{"compound": "4H-ZnSe", "method": "an optimally tuned hybrid (PBE-based, with a spin-orbit correction)", "computed excess of the least direct gap over the band gap, by the optimally tuned hybrid [eV]": 0.00}
{"compound": "MgBe2Te3", "space_group": "Cc", "method": "r2SCANh, of the electrons alone, at long wavelengths", "birefringence": 0.013, "refractive index": 2.460}
{"compound": "ordered Mg0.5Zn0.5S", "space_group": "P-4m2", "method": "AMSET without the carriers' screening of phonons (r2SCAN's bands fitted to HSE06's, with spin-orbit coupling)", "share of polar phonons in the pure crystal's scattering of holes at 300 K [%]": 82, "ratio of the best axis's peak power factor with holes at 300 K by AMSET to the worst axis's at that doping": 1.1, "peak power factor with holes at 300 K by AMSET along the best axis [μW/(cm K²)]": 7.6, "conductivity with 10¹⁹ holes per cm³ at 300 K by AMSET [S/cm]": 15, "mobility with 10¹⁹ holes per cm³ at 300 K by AMSET [cm²/(V s)]": 9}
{"compound": "Ba2Lu2O5", "space_group": "Ima2", "method": "r2SCANh", "volume [Å³/atom]": 17.8}
{"compound": "eta-AuSn4(130) surface", "space_group": "Ccce", "method": "r2SCAN meta-GGA", "work function [eV]": 4.14}
{"compound": "HfPd5", "space_group": "Cmmm", "method": "r2SCAN meta-GGA", "formation energy [eV/atom]": -0.65}
{"compound": "Li2MnPt9", "space_group": "P4/mmm", "method": "Meep, on r2SCAN", "wire-grid extinction ratio at 248 nm [dB]": 17.7, "wire-grid transmittance at 248 nm [%]": 45}
{"compound": "ZrCu4In", "space_group": "F-43m", "method": "r2SCAN+rVV10", "net magnetic moment [μB/atom]": 0.00}
{"compound": "Zr3ON", "space_group": "R-3", "method": "r2SCAN+rVV10", "formation energy [eV/atom]": -2.02}
{"compound": "perovskite LuGaO3", "space_group": "Pnma", "method": "r2SCAN meta-GGA", "volume [Å³/atom]": 10.7}
{"compound": "Sr2GaTaO6", "space_group": "I4/m", "method": "r2SCAN+U", "density [g/cm³]": 7.07, "energy above competing phases [meV/atom]": -35}
{"compound": "Hf2In5", "space_group": "P4/mbm", "method": "the bands' velocities (r2SCAN, with PBEsol's spin-orbit correction)", "plasma energy in r2SCAN, with any correction for spin-orbit coupling [eV]": 3.30}
{"compound": "NaCrW2O8", "space_group": "P2/c", "method": "Meep, on r2SCAN+U with the gap of HSE06", "wire-grid extinction ratio at 248 nm [dB]": 10.7, "wire-grid transmittance at 248 nm [%]": 67}
{"compound": "Ga11S16", "space_group": "P-4m2", "method": "r2SCAN meta-GGA", "net magnetic moment [μB/atom]": 0.00}
{"compound": "KZnScTe3", "space_group": "Cmcm", "method": "HSE06 hybrid DFT", "computed least direct gap [eV]": 1.72}
{"compound": "PbCu2O2", "space_group": "C2/c", "measured": "volume = 15.08 Å³/atom (diffraction)", "method": "r2SCAN+U+rVV10", "volume [Å³/atom]": 14.7}
{"compound": "Ag2InGaTe2Se2", "space_group": "C2", "method": "Boltzmann equation in r2SCAN+rVV10", "share of the lattice thermal conductivity that is tunnelling between modes at 300 K by the Boltzmann equation in r2SCAN [%]": 19.36, "ratio of the lattice thermal conductivity in r2SCAN with dispersion forces at 300 K in the best direction to that in the worst": 1.4, "lattice thermal conductivity in r2SCAN with dispersion forces at 300 K in the worst direction [W/(m K)]": 0.48, "mean width of the phonons, as a share of their frequency, in r2SCAN with dispersion forces at 300 K [%]": 6.5, "mean lattice thermal conductivity at 300 K by the Boltzmann equation in r2SCAN [W/(m K)]": 0.57}
{"compound": "Zr5Sn3Se", "space_group": "P63/mcm", "method": "r2SCAN meta-GGA", "computed band gap [eV]": 0.00}
{"compound": "HgIn2S4", "space_group": "Fd-3m", "method": "r2SCAN+rVV10", "bulk modulus [GPa]": 76}
{"compound": "V2InC", "space_group": "P6_3/mmc", "method": "r2SCAN meta-GGA", "density [g/cm³]": 7.17, "energy above competing phases [meV/atom]": -7, "cohesive energy [eV/atom]": 5.26, "states at Fermi level [per eV per atom]": 0.60}
{"compound": "Sc2ZrO5", "space_group": "Cmc2_1", "method": "r2SCAN meta-GGA", "density [g/cm³]": 4.02, "energy above competing phases [meV/atom]": 22, "cohesive energy [eV/atom]": 7.27}
{"compound": "c-ZrO2", "measured": "density = 6.09 g/cm³ (cubic, theoretical (fully dense)); ZrO2 (phase not stated): cohesive energy = 7.573 eV per atom (heats of formation)", "method": "r2SCAN+rVV10", "density [g/cm³]": 6.25, "energy above competing phases [meV/atom]": 46, "cohesive energy [eV/atom]": 7.65}
{"compound": "Tm2Zn17(11-20) surface", "space_group": "R-3m", "method": "r2SCAN meta-GGA", "surface energy [J/m2]": 1.25}
{"compound": "HfTiCN", "space_group": "R3m", "method": "r2SCAN+rVV10, from the optical spectrum", "plasma energy of the free electrons [eV]": 6.21}
{"compound": "Y2O2Te", "space_group": "C2/c", "system": "temperature: 300", "method": "Boltzmann equation in r2SCAN", "mean lattice thermal conductivity at 300 K by the Boltzmann equation in r2SCAN [W/(m K)]": 5.13, "lattice thermal conductivity in its worst direction at 300 K by the Boltzmann equation in r2SCAN [W/(m K)]": 2.44, "ratio of the best direction's lattice thermal conductivity to the worst's at 300 K by the Boltzmann equation in r2SCAN": 2.78, "mean width of the phonons, as a share of their frequency, in r2SCAN at 300 K [%]": 1.7, "share of the lattice thermal conductivity that is tunnelling between modes at 300 K by the Boltzmann equation in r2SCAN [%]": 4.49}
{"compound": "β-RuP4", "space_group": "P-1", "method": "r2SCAN+rVV10", "net magnetic moment [μB/atom]": 0.00}
{"compound": "Hf4NiP", "space_group": "P4/mcc", "method": "r2SCAN meta-GGA", "volume [Å³/atom]": 17.8}
{"compound": "(CH8N5)(C4N5)", "space_group": "P2_1", "method": "r2SCAN meta-GGA", "remark": "without LO-TO splitting", "highest zone-center phonon frequency [cm-1]": 3646}
{"compound": "Ca3Ga3N5", "space_group": "P-1", "method": "r2SCAN meta-GGA", "volume [Å³/atom]": 13.8}
{"compound": "Ba2YGaTe5", "space_group": "Cmc21", "method": "Boltzmann equation in r2SCAN", "share of the lattice thermal conductivity that is tunnelling between modes at 300 K by the Boltzmann equation in r2SCAN [%]": 8.64, "ratio of the best direction's lattice thermal conductivity to the worst's at 300 K by the Boltzmann equation in r2SCAN": 4.38, "lattice thermal conductivity in its worst direction at 300 K by the Boltzmann equation in r2SCAN [W/(m K)]": 0.51, "mean width of the phonons, as a share of their frequency, at 300 K by the Boltzmann equation in r2SCAN [%]": 1.76, "mean lattice thermal conductivity at 300 K by the Boltzmann equation in r2SCAN [W/(m K)]": 1.17, "mean lattice thermal conductivity in r2SCAN at 300 K in grains of 20 nm [W/(m K)]": 0.646}
{"compound": "chalcopyrite MgSnP2", "system": "temperature: 900, bands: hse06, carriers: electrons, doping: 19", "method": "strained cells' levels (r2SCAN, without spin-orbit coupling)", "electrons' deformation potential [eV]": 4.1}
{"compound": "YSc2Te", "space_group": "Cmcm", "method": "r2SCAN+rVV10", "density [g/cm³]": 5.02, "energy above competing phases [meV/atom]": 39, "cohesive energy [eV/atom]": 4.57, "states at Fermi level [per eV per atom]": 0.77}